{"compound": "β-cristobalite silicon(IV) oxide", "space_group": "Fd-3m", "method": "r²SCAN", "remark": "doubtful", "hole mass (harmonic mean over directions) [m_e]": 1.542}
{"compound": "CoCs2F6Na", "space_group": "Fm-3m", "method": "GGA-PBEsol", "lattice constant a [Å]": 8.652, "density [g/cm³]": 4.734, "mean distance to the nearest neighbour [Å]": 2.214, "shortest distance from Co to its first shell of neighbours [Å]": 1.946, "longest distance from Co to its first shell of neighbours [Å]": 1.946}
{"compound": "ordered Ge0.5Si0.5C", "space_group": "P-6m2", "system": "uniaxial strain ε = +1% along [0001]", "method": "r²SCAN+D3(BJ)", "volume [Å³ per atom]": 15.2}
{"compound": "AgTi2", "space_group": "I4/mmm", "method": "PET-MAD-S 1.6 (machine-learned potential)", "lowest optical phonon at the zone centre (negative if imaginary) [cm⁻¹]": 126.8}
{"compound": "CuPtSn2", "space_group": "P-3m1", "system": "(0001)-plane biaxial strain: +1.6%", "method": "LDA", "density of states within about 0.2 eV of the Fermi level [states/eV per atom]": 0.409, "mean Fermi velocity [10⁵ m/s]": 8.489}
{"compound": "AsB3O6", "space_group": "C2", "system": "+3% [001] uniaxial strain, lateral dimensions fixed", "method": "GLLB-SC", "hole mass (harmonic mean over directions) [m_e]": 3.880}
{"compound": "K2NaNb3Se9", "space_group": "P3m1", "method": "PBEsol0", "calculated smallest direct gap [eV]": 1.546}
{"compound": "1T-hafnium(IV) selenide", "space_group": "P-3m1", "system": "(0001)-plane biaxial strain: -3%", "method": "PET-MAD-S 1.6+D3(BJ) (machine-learned potential)", "lowest optical phonon at the zone centre (negative if imaginary) [cm⁻¹]": 110.6}
{"compound": "zirconium orthogermanate", "space_group": "Pmn21", "system": "at the lattice parameters of TiGeO4", "method": "GGA-PBEsol", "hole mass (harmonic mean over directions) [m_e]": 3.129}
{"compound": "F6LiTl2V", "space_group": "C2/c", "method": "PBE+U", "energy of formation [eV per atom]": -2.77}
{"compound": "ordered Ge0.375Si0.625", "space_group": "Cm", "system": "uniaxial strain ε = +1.5% along [100]", "method": "GGA-PBEsol", "lowest optical phonon at the zone centre (negative if imaginary) [cm⁻¹]": 76.46}
{"compound": "AgAlTi2", "space_group": "P4/mmm", "system": "at the lattice parameters of Ti2RuAl", "method": "GGA-PBE", "mean distance to the nearest neighbour [Å]": 2.703, "mean distance from the Ag site to its 8 nearest neighbours [Å]": 2.732}
{"compound": "SSe3VW", "space_group": "P3m1", "method": "PBE+D3(BJ)", "density of states within about 0.2 eV of the Fermi level [states/eV per atom]": 0.219, "spin polarisation near the Fermi level [%]": -23.23, "largest spin moment on one atom [μB]": 0.804}
{"compound": "MoS2Se2W", "space_group": "Pm", "system": "(001)-plane biaxial strain: -1.5%", "method": "PBE+D3(BJ)", "lattice constant a [Å]": 5.477, "lattice constant b [Å]": 3.166, "lattice constant c [Å]": 12.59, "density [g/cm³]": 7.637, "mean distance to the nearest neighbour [Å]": 2.435, "shortest distance from Mo to its first shell of neighbours [Å]": 2.392}
{"compound": "LiCr3Mn2O8", "space_group": "R-3m", "method": "PBE+U", "volume [Å³ per atom]": 10.9}
{"compound": "CoFe2Rh", "space_group": "Cmcm", "method": "GGA-PBE", "density of states within about 0.2 eV of the Fermi level [states/eV per atom]": 0.913, "spin polarisation near the Fermi level [%]": -72.52, "largest spin moment on one atom [μB]": 2.953}
{"compound": "CoTiNiAl", "space_group": "Pmmm", "method": "PET-OMat-S (machine-learned potential)", "volume [Å³ per atom]": 12.6}
{"compound": "2H-carborundum", "system": "(0001)-plane biaxial strain: -1.5%", "method": "GGA-PBEsol", "lattice constant a [Å]": 3.029, "lattice constant c [Å]": 5.063, "density [g/cm³]": 3.309, "mean distance to the nearest neighbour [Å]": 1.862, "shortest distance from C to its first shell of neighbours [Å]": 1.862, "longest distance from C to its first shell of neighbours [Å]": 1.892, "lab value": "unstrained SiC (2H (wurtzite), P63mc): a = 3.08, c = 5.05 Å; unstrained SiC (2H wurtzite, P63mc): density = 3.2 g/cm³ (single crystal, X-ray density, X-ray diffraction)"}
{"compound": "ZrTaSi4", "space_group": "Amm2", "method": "GGA-PBEsol", "volume [Å³ per atom]": 15.5}
{"compound": "CNZr2", "space_group": "P4/mmm", "method": "r²SCAN", "density of states within about 0.2 eV of the Fermi level [states/eV per atom]": 0.237, "mean Fermi velocity [10⁵ m/s]": 8.529}
{"compound": "In2Mg5", "space_group": "C2/m", "method": "PET-MAD-S 1.6 (machine-learned potential)", "remark": "doubtful", "volume [Å³ per atom]": 22.9}
{"compound": "Al5C3N", "space_group": "P63/mmc", "system": "uniaxial strain ε = +1% along [0001]", "method": "PET-MAD-S 1.6 (machine-learned potential)", "volume [Å³ per atom]": 11.2, "lab value": "unstrained Al5C3N (P63mc): volume = 11.22 Å³/atom (diffraction)"}
{"compound": "MoS2Te2W", "system": "nanosheet, isotropic in-plane strain of +4.8%", "method": "HSE06@PBE", "calculated band gap [eV]": 1.04}
{"compound": "PbGeSi4N8", "space_group": "I-4", "method": "GFN1-xTB (tight binding)", "hole mass (harmonic mean over directions) [m_e]": 1.926, "shear modulus (Hill average) [GPa]": 77.92, "Young's modulus (Hill average) [GPa]": 201.2, "elastic constant C11 [GPa]": 238.2, "elastic constant C12 [GPa]": 128.5}